CaGe2O5 (P-1): calculated and measured properties

Volume: calculated: PBE 11.85 Å³/atom; LDA 11.08 Å³/atom; HISS 11.24 Å³/atom; HSE06 11.43 Å³/atom; r2SCAN 11.36 Å³/atom; PET-OMat-S (machine-learned potential) 11.85 Å³/atom; PET-MAD-S 1.6 (machine-learned potential) 11.36 Å³/atom; SevenNet-0 (machine-learned potential) 11.82 Å³/atom; r²SCAN+rVV10 11.23 Å³/atom; r²SCAN+D3(BJ)-ATM 11.27 Å³/atom; PBEsol 11.39 Å³/atom; SevenNet-l3i5+D3(BJ) (machine-learned potential) 11.53 Å³/atom; r²SCANh 11.27 Å³/atom; PET-OMAD-S+D3(BJ) (machine-learned potential) 11.12 Å³/atom | lab: 11.35 Å³/atom (diffraction)